[HSE06 hybrid DFT] La2CuPtAu2Ge4 (space group C222): V/N = 19.8 Å3/atom
[DFT (PBEsol)] intermetallic W4Mo3 (space group R-3m): V/N = 15.5 Å3/atom
[r2SCAN meta-GGA] cesium magnesium bismuth bromide (CsMgBiBr6) (space group P312): V/N = 40.7 Å3/atom
[HSE06 hybrid DFT] La3GaC (space group Pm-3m): V/N = 28.1 Å3/atom
[r2SCAN meta-GGA] ZrSiC2 (space group P6_3mc), -0.75% biaxial strain in the (0001) plane: V/N = 13.2 Å3/atom
[DFT (PBEsol)] intermetallic Ti2NbSn (space group Cmcm): V/N = 17.5 Å3/atom
[TM] zirconium carbide (Zr3C2) (space group R-3m): V/N = 15.5 Å3/atom
[PET-MAD-S 1.6 (machine-learned potential)] NaLiZrSe3 (space group C2/m), -0.8% biaxial strain in the (001) plane: V/N = 22.1 Å3/atom
[r2SCAN meta-GGA] Cd2Si2PSb3 (space group C2): V/N = 27.8 Å3/atom
[HSE06 hybrid DFT] SrPtTe (space group I41md): V/N = 26.9 Å3/atom
[HSE06 hybrid DFT] strontium rhodium fluoride (SrRhF6) (space group R-3) (remark: doubtful: it relaxed to a cell whose proportions differ from the given one's by over 8%): V/N = 18.2 Å3/atom
[MEAM (force field)] B1 TiC, +0.5% uniaxial strain along [110]: V/N = 10.8 Å3/atom; vs measured: unstrained TiC (Fm-3m): volume = 10.13 Å³/atom (diffraction)